tetrataenite (NiFe)
functional: GGA-PBEsol
volume: 10.8 Å³/atom
observed: volume 11.49 Å³/atom (diffraction)